PdTeSe (C2/m) by PBE -> lattice parameter a 12.00 Å, length of lattice vector b 3.953 Å, unit-cell parameter c 6.863 Å, crystal density 7.606 g/cm3, average nearest-neighbor distance ⟨dNN⟩ 2.609 Å, lattice angle β of the conventional cell 122.9 degrees
In₅Ga₃Te₈ (C2) by r2SCAN -> lattice parameter a 12.02 Å, length of lattice vector b 7.054 Å, unit-cell parameter c 12.07 Å, crystal density 5.854 g/cm3, average nearest-neighbor distance ⟨dNN⟩ 2.774 Å, lattice angle β of the conventional cell 90.08 degrees
HfZr₂CN₂ (C2) by PBE -> lattice parameter a 5.644 Å, length of lattice vector b 9.809 Å, unit-cell parameter c 3.266 Å, crystal density 9.028 g/cm3, average nearest-neighbor distance ⟨dNN⟩ 2.293 Å
TaNbW₂Mo₂ (Amm2), -0.8% isotropic strain within the (100) plane by PBEsol -> lattice parameter a 3.195 Å, length of lattice vector b 4.484 Å, unit-cell parameter c 13.35 Å, crystal density 14.47 g/cm3, average nearest-neighbor distance ⟨dNN⟩ 2.709 Å, shortest Mo nearest-neighbour distance 2.687 Å
B2 FeCo (Pm-3m) by PBEsol -> lattice parameter a 2.799 Å, crystal density 8.691 g/cm3, average nearest-neighbor distance ⟨dNN⟩ 2.424 Å [experiment: a = 2.86 Å (wairauite), density = 8.2 g/cm³ (wairauite)]
CO₂ (carbon dioxide) (Ima2) by PBEsol -> lattice parameter a 8.601 Å, length of lattice vector b 6.394 Å, unit-cell parameter c 4.036 Å, crystal density 2.634 g/cm3, average nearest-neighbor distance ⟨dNN⟩ 1.386 Å [experiment: CO2 (dry ice, Pa-3): density = 1560 kg/m³, or 1.56 g/cm³]
LiBeAs (P4/nmm), +1.5% isotropic strain within the (110) plane by PBE -> lattice parameter a 3.750 Å, unit-cell parameter c 6.292 Å, crystal density 3.413 g/cm3, average nearest-neighbor distance ⟨dNN⟩ 2.463 Å, shortest Li nearest-neighbour distance 2.710 Å, distance from Li to its farthest first-shell neighbor 2.878 Å [experiment: unstrained LiBeAs (P4/nmm): a = 3.749, c = 6.219 Å (diffraction); unstrained LiBeAs (ZrSiS type, P4/nmm): density = 3.41 g/cm³ (single crystal)]
RuAl2 (I4/mmm) by PBEsol -> lattice parameter a 3.126 Å, unit-cell parameter c 8.432 Å, crystal density 6.248 g/cm3, average nearest-neighbor distance ⟨dNN⟩ 2.586 Å, shortest Al nearest-neighbour distance 2.586 Å, distance from Al to its farthest first-shell neighbor 3.126 Å [experiment: RuAl2 (Fddd): density = 6.206 g/cm³ (X-ray)]
Fe₇Co₄Ni₃ (P4/mmm), [001] axis strained uniaxially by -0.75% by PBEsol -> lattice parameter a 2.863 Å, unit-cell parameter c 18.76 Å, crystal density 8.666 g/cm3, average nearest-neighbor distance ⟨dNN⟩ 2.425 Å, shortest Ni nearest-neighbour distance 2.428 Å, distance from Ni to its farthest first-shell neighbor 2.863 Å
HgZnS2 (P3m1), at 6 GPa by LDA -> lattice parameter a 3.794 Å, unit-cell parameter c 32.24 Å, crystal density 6.819 g/cm3, average nearest-neighbor distance ⟨dNN⟩ 2.314 Å, shortest Zn nearest-neighbour distance 2.234 Å, distance from Zn to its farthest first-shell neighbor 2.294 Å
GaAl₂InO₆ (Cm), -1% isotropic strain within the (001) plane by PBE -> lattice parameter a 12.13 Å, length of lattice vector b 3.024 Å, unit-cell parameter c 6.107 Å, crystal density 5.135 g/cm3, average nearest-neighbor distance ⟨dNN⟩ 1.889 Å, shortest Al nearest-neighbour distance 1.784 Å
FeNbS₄ (P-6m2), +3% isotropic strain within the (0001) plane by rev-vdW-DF2 -> lattice parameter a 3.343 Å, unit-cell parameter c 11.40 Å, crystal density 4.170 g/cm3, average nearest-neighbor distance ⟨dNN⟩ 2.398 Å, shortest S nearest-neighbour distance 2.315 Å, distance from S to its farthest first-shell neighbor 2.481 Å
Mg₅Cd₂O₇ (C2/m) by PBEsol -> lattice parameter a 9.830 Å, length of lattice vector b 4.395 Å, unit-cell parameter c 6.898 Å, crystal density 5.161 g/cm3, average nearest-neighbor distance ⟨dNN⟩ 2.095 Å, lattice angle β of the conventional cell 98.23 degrees
Lu₄La₂Mn₂₃ (Imm2) by PBE -> lattice parameter a 8.449 Å, length of lattice vector b 12.08 Å, unit-cell parameter c 8.475 Å
Ba₂ZrTiO₆ (P4/mmm) by PBE -> lattice parameter a 5.830 Å, unit-cell parameter c 4.160 Å, crystal density 5.986 g/cm3, average nearest-neighbor distance ⟨dNN⟩ 2.206 Å
CdZnPt₂F₁₂ (P-1), -3% isotropic strain within the (001) plane by PBE -> lattice parameter a 5.046 Å, length of lattice vector b 5.425 Å, unit-cell parameter c 9.452 Å, crystal density 5.998 g/cm3, average nearest-neighbor distance ⟨dNN⟩ 1.987 Å, shortest Cd nearest-neighbour distance 2.250 Å
Ba2Ag2CSe (P-6m2) by PBEsol -> lattice parameter a 4.355 Å, unit-cell parameter c 8.896 Å, crystal density 6.607 g/cm3, average nearest-neighbor distance ⟨dNN⟩ 2.721 Å, shortest C nearest-neighbour distance 2.514 Å, distance from C to its farthest first-shell neighbor 2.514 Å
HfZrSSe3 (P3m1), +1.5% biaxial strain in the (0001) plane by PBE+D3(BJ) -> lattice parameter a 3.756 Å, unit-cell parameter c 11.88 Å, crystal density 6.161 g/cm3, average nearest-neighbor distance ⟨dNN⟩ 2.644 Å, shortest Hf nearest-neighbour distance 2.675 Å, distance from Hf to its farthest first-shell neighbor 2.675 Å
Ba₄Ti₂PtO₁₀ (Cmce) by PBEsol -> lattice parameter a 5.742 Å, length of lattice vector b 13.27 Å, unit-cell parameter c 13.04 Å, crystal density 6.684 g/cm3, average nearest-neighbor distance ⟨dNN⟩ 2.105 Å, shortest O nearest-neighbour distance 1.784 Å [experiment: a = 5.77, b = 13.33, c = 13.09 Å (on the paper's own axes)]
Sc₂Ta₂Al₃ (P6/mmm), -1% isotropic strain within the (0001) plane by PBEsol -> lattice parameter a 5.178 Å, unit-cell parameter c 5.288 Å, crystal density 7.206 g/cm3, average nearest-neighbor distance ⟨dNN⟩ 2.685 Å, shortest Ta nearest-neighbour distance 2.525 Å, distance from Ta to its farthest first-shell neighbor 3.245 Å
Li₃VO₄ (trilithium vanadate) (Pmn2₁), +1.5% isotropic strain within the (001) plane by PBEsol -> lattice parameter a 6.389 Å, length of lattice vector b 5.505 Å, unit-cell parameter c 4.848 Å, crystal density 2.644 g/cm3, average nearest-neighbor distance ⟨dNN⟩ 1.810 Å, shortest V nearest-neighbour distance 1.713 Å [experiment: Li3VO4 (Pmn21): a = 6.326, b = 5.446, c = 4.947 Å (diffraction, on the paper's own axes)]
NaBiTe₂ (I4₁/amd) by r2SCAN -> lattice parameter a 6.313 Å, unit-cell parameter c 13.03 Å, crystal density 6.231 g/cm3, average nearest-neighbor distance ⟨dNN⟩ 3.139 Å, shortest Na nearest-neighbour distance 3.159 Å, distance from Na to its farthest first-shell neighbor 3.384 Å
Hf₈C₅ (R-3m), -2% isotropic strain within the (0001) plane by r2SCAN -> lattice parameter a 6.412 Å, unit-cell parameter c 16.13 Å, crystal density 12.91 g/cm3, average nearest-neighbor distance ⟨dNN⟩ 2.246 Å, shortest C nearest-neighbour distance 2.233 Å, distance from C to its farthest first-shell neighbor 2.293 Å
RbFe2P6O18 (P-1) by PBE+U -> lattice parameter a 5.214 Å, length of lattice vector b 8.831 Å, unit-cell parameter c 9.407 Å